Simulation summary

We ran rVV10 on ZrSHBr (Cm) and found that its average volume per atom is 18.4 Å3/atom. We ran DFT-HSE06 on ZrNbV4 (F-43m) and found that its average volume per atom is 15.5 Å3/atom. We ran DFT-r2SCAN on Ba₂Au₃Ga (Pmm2) and found that its average volume per atom is 28.2 Å3/atom. We ran DFT-r2SCAN on HgTe (P4₂/mnm) (+0.5% (001) biaxial strain) and found that its average volume per atom is 37.8 Å3/atom. Measurements on unstrained HgTe (F-43m) find a volume of 33.70 Å³/atom (diffraction). When ordered Sn₀.₇₅Ge₀.₂₅ (P-4m2) is calculated with GFN1-xTB (tight binding), the average volume per atom is 31.1 Å3/atom. When Ti4RuPd (P4/mmm) (-3% biaxial strain in the (001) plane) is calculated with DFT-PBEsol, the average volume per atom is 14.8 Å3/atom. When γ-CsPbI3 (Pnma) (-1.6% uniaxial strain along [100]) is calculated with r²SCAN+rVV10, the average volume per atom is 44.2 Å3/atom. In experiments on unstrained CsPbI3 (Pnma), the volume is 44.39 Å³/atom (293 K, diffraction). When LiHfCu₄ (F-43m) is calculated with BEEF-vdW, the average volume per atom is 14.3 Å3/atom. We ran DFT-PBEsol on Cs₂PbSe₂O₈ (R-3m) and found that its average volume per atom is 17.7 Å3/atom. We ran MS-B86bl on CaMn₂As₂ (P-3m1) (remark: not the ground state) and found that its average volume per atom is 22.6 Å3/atom. When CdAl2SnO6 (P-3m1) is calculated with r²SCAN+D3(BJ), the average volume per atom is 11.5 Å3/atom. We ran DFT-r2SCAN on Ba₃Mg₂Cu₂Bi₄ (P-3m1) and found that its average volume per atom is 32.3 Å3/atom. We ran r²SCAN+rVV10 on ordered In₀.₈Al₀.₂P₀.₈Sb₀.₂ (Imm2) (+0.75% [010] uniaxial strain) and found that its average volume per atom is 26.0 Å3/atom. When Ag2B2SSe3 (C2) is calculated with DFT-PBEsol, the average volume per atom is 17.7 Å3/atom. We ran r²SCAN+rVV10 on ZnZr3O (Pm-3m) and found that its average volume per atom is 17.1 Å3/atom. We ran DFT-PBEsol on MnGe4SSe4 (R3m) (remark: not the ground state) and found that its average volume per atom is 20.6 Å3/atom. We ran DFT-r2SCAN on Nb₈Ag (I4/mmm) and found that its average volume per atom is 18.0 Å3/atom. We ran DFT-r2SCAN on Tl₂BaSn₂Te₄ (C2/m) (+3% [010] uniaxial strain) and found that its average volume per atom is 37.6 Å3/atom. We ran DFT-r2SCAN on Hf₆CNO (P312) (-4.5% [1-100] uniaxial strain) and found that its average volume per atom is 15.2 Å3/atom. We ran DFT-HSE06 on Ti3WPd2 (Cmmm) (at 1.5 GPa) and found that its average volume per atom is 15.4 Å3/atom. We ran rev-vdW-DF2 on AgPt₂Zn (I-4m2) and found that its average volume per atom is 15.5 Å3/atom. When Ti2Cr (Cmcm) is calculated with SevenNet-l3i5 (machine-learned potential), the average volume per atom is 14.9 Å3/atom. We ran DFT-r2SCAN on Ba2CaH6 (P-3m1) and found that its average volume per atom is 16.2 Å3/atom. We ran PET-OMat-S (machine-learned potential) on L12 TaRh₃ and found that its average volume per atom is 14.7 Å3/atom. When it is measured, the volume is 14.38 Å³/atom (diffraction).